## potassium molybdenum silver carbide (KMo2AgC2) in P-6m2
DFT (PBEsol) results
a: 3.108 Å
cell parameter along the c axis: 10.81 Å
mass density: 6.659 g cm⁻³
nearest-neighbor distance averaged over all atoms: 2.295 Å
smallest interatomic separation: 1.997 Å

## BeY3PS4 in P-43m, C substituting for P, 1 in 4
DFT (PBE) results
a: 5.845 Å
doped-site bond distance d_avg, averaged over the 10 nearest neighbours: 2.904 Å
ΔV_atom/V_atom: -1.409 %

## FeCo2Pt in Pmmm
DFT (PBEsol) results
a: 2.607 Å
cell parameter along the b axis: 3.521 Å
cell parameter along the c axis: 5.190 Å
mass density: 12.86 g cm⁻³
nearest-neighbor distance averaged over all atoms: 2.471 Å
smallest interatomic separation: 2.396 Å

## indium gallium oxide (InGaO3) in R3c, substitutional Si impurity at the Ga site, 1 in 8
DFT (r2SCAN) results
a: 5.266 Å
cell parameter along the c axis: 13.80 Å
doped-site bond distance d_avg, averaged over the 6 nearest neighbours: 1.839 Å
ΔV_atom/V_atom: -0.115 %

## barium strontium lead oxide (Ba3Sr3Pb2O2) in P-4m2, substitutional Ca impurity at the Sr site (12-fold site), 16.7% Ca
DFT (PBE) results
a: 5.377 Å
cell parameter along the c axis: 10.72 Å
doped-site bond distance d_avg, averaged over the 2 nearest neighbours: 2.522 Å
ΔV_atom/V_atom: -1.067 %

## α-Ga2O3
DFT (PBEsol) results
a: 4.998 Å
cell parameter along the c axis: 13.44 Å
mass density: 6.425 g cm⁻³
nearest-neighbor distance averaged over all atoms: 1.929 Å
smallest interatomic separation: 1.929 Å
expt.: a = 4.979, c = 13.429 Å (α (corundum type), 297 K, X-ray diffraction), density = 6.4762 g/cm³ (α (corundum type), 297 K, X-ray density)

## SrRuO3 in Cmcm
DFT (LDA) results
a: 3.187 Å
cell parameter along the b axis: 9.882 Å
cell parameter along the c axis: 7.342 Å

## magnesium zinc oxide (MgZnO2) in C2/m, substitutional P impurity at the O site (next to 3 Mg and 3 Zn), 1 in 16
DFT (PBEsol) results
a: 10.17 Å
cell parameter along the b axis: 3.053 Å
cell parameter along the c axis: 5.300 Å
doped-site bond distance d_avg, averaged over the 6 nearest neighbours: 2.346 Å
ΔV_atom/V_atom: 5.976 %

## phi-AgIn2
DFT (PBE) results
a: 6.938 Å
cell parameter along the c axis: 5.814 Å
expt.: a = 6.883, c = 5.615 Å (CuAl2 type)

## IrPt3GeSi3 in Pm, Ga substituting for Pt (next to 1 Ge, 2 Ir, 2 Pt and 5 Si), 16.7% Ga
DFT (PBE) results
a: 5.650 Å
cell parameter along the b axis: 3.688 Å
cell parameter along the c axis: 6.026 Å
doped-site bond distance d_avg, averaged over the 10 nearest neighbours: 2.727 Å
ΔV_atom/V_atom: 1.566 %

## Al3As2Sb in P3m1, substitutional Se impurity at the Sb site (site 1 of 2), 16.7% Se
DFT (PBE) results
a: 4.143 Å
cell parameter along the c axis: 20.56 Å
doped-site bond distance d_avg, averaged over the 4 nearest neighbours: 2.579 Å
ΔV_atom/V_atom: -0.859 %

## vacancy-ordered double perovskite Rb2PtI6
DFT (PBE) results
a: 11.54 Å
expt.: a = 11.217 Å (diffraction)

## Sn5Ge11 in Pmm2
DFT (r2SCAN) results
a: 4.210 Å
cell parameter along the b axis: 16.86 Å
cell parameter along the c axis: 5.971 Å

## In2Ga4As5Sb in P3m1
DFT (r2SCAN) results
a: 4.161 Å
cell parameter along the c axis: 20.55 Å

## SnSiO4 in C2221
DFT (PBEsol) results
a: 7.208 Å
cell parameter along the b axis: 7.238 Å
cell parameter along the c axis: 7.476 Å

## NiTeSe in P3m1, substitutional Fe impurity at the Ni site, 1 in 9
r²SCAN+rVV10 results
a: 3.709 Å
cell parameter along the c axis: 5.115 Å
doped-site bond distance d_avg, averaged over the 6 nearest neighbours: 2.535 Å
ΔV_atom/V_atom: 1.173 %

## ZnSiCS in R3m
PBE+D3(BJ) results
a: 3.474 Å
cell parameter along the c axis: 17.72 Å
mass density: 3.698 g cm⁻³
nearest-neighbor distance averaged over all atoms: 1.954 Å
average interlayer spacing: 5.908 Å

## Ge3N4 in I-43d
DFT (PBEsol) results
a: 6.813 Å

## zinc-blende GaP
DFT (r2SCAN) results
a: 5.454 Å
mass density: 4.122 g cm⁻³
nearest-neighbor distance averaged over all atoms: 2.362 Å
average distance from Ga to its 4 nearest neighbors: 2.362 Å
expt.: a = 5.451 Å (cubic, 300 K), density = 4.138 g/cm³ (zincblende, 298 K)

## kesterite-type Cu2ZnSnS4, substitutional Al impurity at the Zn site, under -1.6% of biaxial strain in the (001) plane, 1 in 4
DFT (PBEsol) results
a: 5.296 Å
cell parameter along the c axis: 11.06 Å
doped-site bond distance d_avg, averaged over the 4 nearest neighbours: 2.284 Å
ΔV_atom/V_atom: 0.718 %

## NbMoSe2Te2 in P-6m2, substitutional Ta impurity at the Nb site, 1 in 4
r²SCAN+rVV10 results
a: 3.509 Å
cell parameter along the c axis: 13.40 Å
doped-site bond distance d_avg, averaged over the 6 nearest neighbours: 2.596 Å
ΔV_atom/V_atom: 0.181 %

## Nb2CuAl intermetallic in Pmmm, substitutional Zn impurity at the Cu site, under +1% of biaxial strain in the (001) plane ({100} on the underlying tetragonal axes), 25% Zn
DFT (PBEsol) results
a: 2.851 Å
cell parameter along the b axis: 4.031 Å
cell parameter along the c axis: 5.477 Å
doped-site bond distance d_avg, averaged over the 12 nearest neighbours: 2.819 Å
ΔV_atom/V_atom: 0.969 %

## WMoSe4 in Cm
r²SCAN+D3(BJ) results
a: 13.15 Å
cell parameter along the b axis: 3.304 Å
cell parameter along the c axis: 5.724 Å
mass density: 8.036 g cm⁻³
nearest-neighbor distance averaged over all atoms: 2.526 Å
β (conventional cell): 98.34 deg

## Nb2CSn MAX phase in P63/mmc
DFT (r2SCAN) results
a: 3.266 Å
cell parameter along the c axis: 13.77 Å
expt.: a = 3.245, c = 13.77 Å (hexagonal H-phase (Cr2AlC type, MAX phase), ceramic, powder X-ray diffraction)

## Ta3Nb3C2N in P3, S substituting for C (site 2 of 2), 16.7% S
DFT (PBEsol) results
a: 5.390 Å
cell parameter along the c axis: 4.960 Å
doped-site bond distance d_avg, averaged over the 6 nearest neighbours: 2.326 Å
ΔV_atom/V_atom: 2.849 %

## bismuth oxide (Bi13O20) in I23, substitutional Sn impurity at the Bi site (4-fold site), 1 in 13
DFT (PBE) results
a: 10.40 Å
doped-site bond distance d_avg, averaged over the 4 nearest neighbours: 1.995 Å
ΔV_atom/V_atom: -1.917 %

## In2Al2P3As in R3m, substitutional Cd impurity at the Al site (next to 3 As and 1 P), 1 in 8
DFT (PBE) results
a: 4.095 Å
cell parameter along the c axis: 40.43 Å
doped-site bond distance d_avg, averaged over the 4 nearest neighbours: 2.601 Å
ΔV_atom/V_atom: 1.199 %

## Al4Se3S in P3m1, substitutional Sn impurity at the Al site (site 4 of 4), 25% Sn
PBE+D3(BJ) results
a: 3.689 Å
cell parameter along the c axis: 16.30 Å
doped-site bond distance d_avg, averaged over the 4 nearest neighbours: 2.660 Å
ΔV_atom/V_atom: 0.928 %

## CaZn2Ge2 in P4/nmm
DFT (PBEsol) results
a: 4.224 Å
cell parameter along the c axis: 10.54 Å
mass density: 5.580 g cm⁻³
nearest-neighbor distance averaged over all atoms: 2.625 Å
smallest interatomic separation: 2.404 Å

## tantalum niobium nitride (TaNb5N6) in P-62m
DFT (PBE) results
a: 5.126 Å
cell parameter along the c axis: 5.771 Å
mass density: 9.225 g cm⁻³
nearest-neighbor distance averaged over all atoms: 2.230 Å
smallest interatomic separation: 2.224 Å

## rhenium molybdenum oxide (Re2MoO9) in Cmmm
DFT (PBE) results
a: 7.374 Å
cell parameter along the b axis: 12.85 Å
cell parameter along the c axis: 3.788 Å

## VZn3 intermetallic in Pm-3m, substitutional Ti impurity at the vanadium site, 1 in 8
DFT (PBEsol) results
a: 3.777 Å
doped-site bond distance d_avg, averaged over the 12 nearest neighbours: 2.697 Å
ΔV_atom/V_atom: 0.917 %